{"compound": "HfSi2O6", "space_group": "C2", "method": "hybrid DFT (HSE06)", "computed smallest direct gap [eV]": 7.065}
{"compound": "CuInSe", "space_group": "Pma2, no. 28", "method": "rVV10", "formation energy [eV per atom]": -0.1}
{"compound": "ordered Ga₀.₅Al₀.₅As", "space_group": "Cm, no. 8", "system": "-0.75% uniaxial strain parallel to [100]", "method": "GFN1-xTB (tight binding)", "volume [Å³ per atom]": 23}
{"compound": "rhombohedral TaBiBa₂O₆", "method": "DFT-PBE", "formation energy [eV per atom]": -2.5}
{"compound": "ordered Sn₀.₂Si₀.₃Ge₀.₅", "space_group": "Imm2, no. 44", "system": "ε_biax = -1% in the (001) plane", "method": "DFT-PBE", "longest distance from Ge to its first shell of neighbours [Å]": 2.665, "strain normal to the (001) plane [%]": 0.786}
{"compound": "ordered Ba₀.₅Sr₀.₅TiO₃", "space_group": "P4/mmm, no. 123", "system": "ε_biax = -1.2% in the (100) plane", "method": "DFT-PBE", "remark": "doubtful", "hole mass (harmonic mean over directions) [m_e]": 1.162}
{"compound": "ordered Hf₀.₂₅Zr₀.₅Ti₀.₂₅O₂", "space_group": "P4̄2m, no. 111", "system": "under 10 GPa pressure", "method": "PBE+U", "volume [Å³ per atom]": 11}
{"compound": "ordered Mg₀.₇₅Zn₀.₂₅O", "space_group": "Pm3̄m, no. 221", "system": "+1.2% uniaxial strain parallel to [111]", "method": "GLLB-SC", "computed band gap [eV]": 4.2}
{"compound": "Ga3InN4", "space_group": "P3m1", "method": "r2SCAN+SOC", "volume [Å³ per atom]": 12}
{"compound": "AlPd₅I₂", "system": "nanosheet, uniaxially strained in-plane by +1.5%, normal to a shortest lattice vector", "method": "MACE-MPA-0 (machine-learned potential)", "lowest optical phonon at the zone centre (negative if imaginary) [cm⁻¹]": 54.74}
{"compound": "VTa₂N₃", "space_group": "P6̄m2, no. 187", "method": "DFT-PBEsol", "density of states within about 0.4 eV of the Fermi level [states/eV per atom]": 0.381}
{"compound": "AlScYN₃", "space_group": "Cm, no. 8", "system": "+2% uniaxial strain parallel to [010]", "method": "DFT (r2SCAN)", "remark": "doubtful", "electron effective mass [electron masses]": 0.32}
{"compound": "InBNSb", "space_group": "P3m1, no. 156", "method": "SevenNet-0 (machine-learned potential)", "remark": "doubtful: it relaxed to a cell whose proportions differ from the given one's by over 8%; without LO-TO splitting", "highest zone-center phonon [cm⁻¹]": 1034}
{"compound": "Ti₂SnSrO₆", "space_group": "P4/mmm, no. 123", "method": "SevenNet-l3i5 (machine-learned potential)", "formation energy [eV per atom]": -2.7}
{"compound": "Al₃NPAs", "space_group": "P3m1, no. 156", "system": "+2% (0001) biaxial strain, out-of-plane dimension fixed", "method": "MACE-MPA-0 (machine-learned potential)", "energy relative to the unstrained cell [meV/atom]": 8.536, "mean in-plane stress, positive in tension [GPa]": 3.746}
{"compound": "HgZn₂S₃", "space_group": "P3m1, no. 156", "method": "DFT-PBE", "remark": "doubtful: it includes the strain energy of another functional's geometry", "formation energy [eV per atom]": -0.5}
{"compound": "VO₂", "space_group": "I4/mmm, no. 139", "system": "+1% uniaxial strain parallel to [001]", "measured": "unstrained VO2 (P21/c): volume = 9.79 Å³/atom (diffraction)", "method": "DFT-PBEsol", "volume [Å³ per atom]": 23}
{"compound": "SiC", "space_group": "R-3m", "measured": "SiC (phase not stated): bulk modulus = 224 GPa", "method": "PBE+D4", "bulk modulus [GPa]": 198}
{"compound": "CdCaF₄", "space_group": "P4/mmm, no. 123", "method": "DFT-PBE", "remark": "without LO-TO splitting", "highest zone-center phonon [cm⁻¹]": 381}
{"compound": "ordered Ge₀.₁₂₅Si₀.₈₇₅C", "space_group": "P3m1, no. 156", "method": "PET-OMat-S (machine-learned potential)", "lowest optical phonon at the zone centre (negative if imaginary) [cm⁻¹]": 94.94}
{"compound": "Li4Cl3Br", "space_group": "C2/m", "method": "DFT-PBEsol", "volume [Å³ per atom]": 17}
{"compound": "Al₂Au₂YK", "space_group": "Cm, no. 8", "method": "PET-OMat-S (machine-learned potential)", "formation energy [eV per atom]": -0.4}
{"compound": "cubic perovskite SrCoO3", "space_group": "Pm-3m", "measured": "saturation moment per atom = 0.5 μB (cubic perovskite)", "method": "DFT-PBEsol", "magnetic moment [μB per atom]": 0.5}
{"compound": "MoNb₂N₃", "space_group": "P6̄m2, no. 187", "system": "+1.5% uniaxial strain parallel to [11̄00]", "method": "MACE-MPA-0 (machine-learned potential)", "energy relative to the unstrained cell [meV/atom]": 2.505, "uniaxial stress, positive in tension [GPa]": 4.921}
{"compound": "WVN₂", "space_group": "Pmn2₁, no. 31", "system": "+4.5% (001) biaxial strain, out-of-plane dimension fixed", "method": "DFT (r2SCAN)", "mean distance to the nearest neighbour [Å]": 1.964, "shortest distance from V to its first shell of neighbours [Å]": 1.945, "longest distance from V to its first shell of neighbours [Å]": 2.093}
{"compound": "zinc-blende ZnSe", "space_group": "F-43m", "system": "-2.25% biaxial strain in the (110) plane, other dimensions held", "measured": "unstrained ZnSe (F-43m): band gap = 2.69 eV", "method": "HSE06@PBE", "computed band gap [eV]": 2.5}
{"compound": "fcc Zr", "measured": "Zr (hcp (alpha), P63/mmc): bulk modulus = 92 GPa (300 K, XRD P-V-T data)", "method": "WC", "bulk modulus [GPa]": 96}
{"compound": "orthorhombic PtSi", "system": "ε_biax = -1.5% in the (001) plane", "measured": "unstrained PtSi (Pnma): volume = 14.79 Å³/atom (diffraction)", "method": "PET-OMAD-S (machine-learned potential)", "volume [Å³ per atom]": 15}
{"compound": "SnTi₂PbO₆", "space_group": "P4/mmm, no. 123", "method": "DFT (LDA)", "hole mass (harmonic mean over directions) [m_e]": 0.387}
{"compound": "tetragonal YOCl", "system": "ε_biax = +4.5% in the (110) plane", "method": "DFT-PBE", "strain normal to the (110) plane [%]": -2.317}
{"compound": "MgCl₂", "space_group": "P4₂/mnm, no. 136", "measured": "MgCl2 (chloromagnesite): refractive index = 1.675 (at 589 nm, single value)", "method": "DFT-PBE", "lowest optical phonon at the zone centre (negative if imaginary) [cm⁻¹]": 37.51, "mean electronic relative permittivity": 2.971, "long-wavelength refractive index (mean over directions)": 1.724, "birefringence (extraordinary less ordinary index)": 0.009}
{"compound": "ZrHf₂S₆", "space_group": "P3̄m1, no. 164", "method": "r2SCAN+D3(BJ)", "formation energy [eV per atom]": -1.9}